DFT results

Crystal, Symmetry, experiment, Functional, Bulk modulus [GPa]
tetragonal NbCo2Al, "P4/mmm, tetragonal", -, GGA-PBE, 194
rhombohedral ordered Mg0.5Cd0.5Sn0.5Ge0.5O3, "R3, rhombohedral", -, MACE-MPA-0 (machine-learned potential), 169
monoclinic Ge7Si5, "Cm, monoclinic", -, GGA-PBE, 72
PdZnAl4, I422, -, PET-OMat-S (machine-learned potential), 95
Sn4Cu3Au, P-3m1, -, PET-MAD-S 1.6 (machine-learned potential), 83
trigonal ordered Ga0.5Al0.5P0.5Sb0.5, "P3m1, trigonal", -, PET-OMat-S (machine-learned potential), 57
Hf3ZrO8, P1, -, GGA-PBEsol, 218
monoclinic IrCS4, "P21/c, monoclinic", -, SevenNet-l3i5 (machine-learned potential), 31
rhombohedral Cd2Al3CrS8, "R-3m, rhombohedral", -, r2SCAN+rVV10, 91
MnBiSbTe4, R3m, -, PET-OMat-S+D3(BJ) (machine-learned potential), 38
monoclinic Hf2Zr4C3N3, "C2/m, monoclinic", -, SevenNet-0 (machine-learned potential), 241
tetragonal PtPdSi, "I-4m2, tetragonal", -, GGA-PBEsol, 208
cubic CdSe, "F-43m, cubic", "CdSe (wurtzite, P63mc): bulk modulus = 53 GPa", PET-MAD-S 1.6+D3(BJ) (machine-learned potential), 50
tetragonal ordered Cs0.75Rb0.25Cl0.5Br0.5, "I4/mmm, tetragonal", -, PBE+D3, 11
trigonal ordered Hg0.5Zn0.5Se, "P3m1, trigonal", -, PET-OMat-S (machine-learned potential), 47
LaScO3, P21/m, -, GGA-PBE, 85
zinc-blende InSb, F-43m, "bulk modulus = 46.6 GPa (300 K, from measured elastic constants)", GGA-PBE, 37
cubic In4P3N, "P-43m, cubic", -, PET-MAD-S 1.6 (machine-learned potential), 78
SnSi4Ge2C3, Cm, -, PET-OMAD-S (machine-learned potential), 126
rhombohedral ordered In0.5Ga0.5S, "R3m, rhombohedral", -, PBE+D3(BJ), 32
TaW2CN2, Amm2, -, MACE-MPA-0 (machine-learned potential), 394
CsPbBrCl2, P4/mmm, -, GGA-PBEsol, 24
CuAu-type In0.5Ga0.5P, -, -, PET-MAD-S 1.6+D3(BJ) (machine-learned potential), 74
orthorhombic SnGeSi4, "Imm2, orthorhombic", -, GGA-PBEsol, 78